crystal	symmetry	method	remark	result	experimental value
TiBe2	Fd-3m	DFT-r2SCAN	metallic, and in good metals electrons carry most of the heat	PBEsol Wiedemann-Franz electronic thermal conductivity κ_el at room temperature 20 W/m-K; Pugh ratio (K/G) 1.07; longitudinal sound velocity v_L 9.34 km s⁻¹; transverse speed of sound 6.02 km s⁻¹; mean acoustic wave velocity 6.61 km s⁻¹; θ_D 882 K; minimal lattice thermal conductivity (k_min) 2.4 W/m-K	-
C15 NaPt2	No. 227	DFT-r2SCAN	metallic, and in good metals electrons carry most of the heat	electronic thermal conductivity from the Wiedemann–Franz law at room temperature 64 W/m-K; Pugh ratio (K/G) 1.92; longitudinal sound velocity v_L 4.27 km s⁻¹; transverse speed of sound 2.36 km s⁻¹; mean acoustic wave velocity 2.63 km s⁻¹; θ_D 301 K; minimal lattice thermal conductivity (k_min) 0.74 W/m-K	-
LaMg2Ag2	No. 139	DFT-r2SCAN	metallic, and in good metals electrons carry most of the heat	electronic thermal conductivity from the Wiedemann–Franz law at room temperature 39 W/m-K; Pugh ratio (K/G) 4.14; longitudinal sound velocity v_L 3.63 km s⁻¹; transverse speed of sound 1.55 km s⁻¹; mean acoustic wave velocity 1.76 km s⁻¹; θ_D 181 K; minimal lattice thermal conductivity (k_min) 0.45 W/m-K	-
fcc Co	-	DFT-r2SCAN	metallic, and in good metals electrons carry most of the heat	PBEsol Wiedemann-Franz electronic thermal conductivity κ_el at room temperature 350 W/m-K; Pugh ratio (K/G) 1.97; longitudinal sound velocity v_L 6.28 km s⁻¹; transverse speed of sound 3.45 km s⁻¹; mean acoustic wave velocity 3.85 km s⁻¹; θ_D 518 K; minimal lattice thermal conductivity (k_min) 1.5 W/m-K	Debye temperature = 410 K (cubic); Co (P63/mmc): longitudinal speed of sound = 5.73 km/s (polycrystal), transverse speed of sound = 3.1 km/s (293 K)
face-centered cubic Pb	-	DFT-r2SCAN	metallic, and in good metals electrons carry most of the heat	electronic thermal conductivity from the Wiedemann–Franz law at room temperature 40 W/m-K; Pugh ratio (K/G) 4.11; longitudinal sound velocity v_L 2.31 km s⁻¹; transverse speed of sound 0.99 km s⁻¹; mean acoustic wave velocity 1.12 km s⁻¹; θ_D 106 K; minimal lattice thermal conductivity (k_min) 0.24 W/m-K	longitudinal speed of sound = 1.96 km/s (298 K), transverse speed of sound = 0.69 km/s (298 K), Debye temperature = 105 K (fcc)
TiNbWAl	No. 99	DFT-r2SCAN	metallic, and in good metals electrons carry most of the heat	electronic thermal conductivity from the Wiedemann–Franz law at room temperature 13 W/m-K; Pugh ratio (K/G) 2.31; longitudinal sound velocity v_L 5.50 km s⁻¹; transverse speed of sound 2.88 km s⁻¹; mean acoustic wave velocity 3.22 km s⁻¹; θ_D 377 K; minimal lattice thermal conductivity (k_min) 0.97 W/m-K	-
LaRh2PtB	P4/mmm	DFT-r2SCAN	metallic, and in good metals electrons carry most of the heat	electronic thermal conductivity from the Wiedemann–Franz law at room temperature 37 W/m-K; Pugh ratio (K/G) 3.53; longitudinal sound velocity v_L 4.61 km s⁻¹; transverse speed of sound 2.09 km s⁻¹; mean acoustic wave velocity 2.36 km s⁻¹; θ_D 280 K; minimal lattice thermal conductivity (k_min) 0.78 W/m-K	-
MgTiNi4	No. 216	DFT-r2SCAN	metallic, and in good metals electrons carry most of the heat	electronic thermal conductivity from the Wiedemann–Franz law at room temperature 24 W/m-K; Pugh ratio (K/G) 2.10; longitudinal sound velocity v_L 6.41 km s⁻¹; transverse speed of sound 3.46 km s⁻¹; mean acoustic wave velocity 3.87 km s⁻¹; θ_D 498 K; minimal lattice thermal conductivity (k_min) 1.4 W/m-K	-
cubic LaH2	-	DFT-r2SCAN	metallic, and in good metals electrons carry most of the heat	electronic thermal conductivity from the Wiedemann–Franz law at room temperature 34 W/m-K; Pugh ratio (K/G) 1.74; longitudinal sound velocity v_L 4.69 km s⁻¹; transverse speed of sound 2.68 km s⁻¹; mean acoustic wave velocity 2.98 km s⁻¹; θ_D 358 K; minimal lattice thermal conductivity (k_min) 0.91 W/m-K	Debye temperature = 243 K
La2Cu2Ga	No. 71	DFT-r2SCAN	metallic, and in good metals electrons carry most of the heat	PBEsol Wiedemann-Franz electronic thermal conductivity κ_el at room temperature 6.4 W/m-K; Pugh ratio (K/G) 3.42; longitudinal sound velocity v_L 3.52 km s⁻¹; transverse speed of sound 1.62 km s⁻¹; mean acoustic wave velocity 1.82 km s⁻¹; θ_D 194 K; minimal lattice thermal conductivity (k_min) 0.48 W/m-K	-
HoPtAl	No. 62	DFT-r2SCAN	metallic, and in good metals electrons carry most of the heat	electronic thermal conductivity from the Wiedemann–Franz law at room temperature 23 W/m-K; Pugh ratio (K/G) 3.07; longitudinal sound velocity v_L 4.02 km s⁻¹; transverse speed of sound 1.92 km s⁻¹; mean acoustic wave velocity 2.16 km s⁻¹; θ_D 239 K; minimal lattice thermal conductivity (k_min) 0.61 W/m-K	-
Rh2GeSb	Pmc21	DFT-r2SCAN	metallic, and in good metals electrons carry most of the heat	electronic thermal conductivity from the Wiedemann–Franz law at room temperature 32 W/m-K; Pugh ratio (K/G) 2.01; longitudinal sound velocity v_L 5.12 km s⁻¹; transverse speed of sound 2.80 km s⁻¹; mean acoustic wave velocity 3.12 km s⁻¹; θ_D 361 K; minimal lattice thermal conductivity (k_min) 0.90 W/m-K	-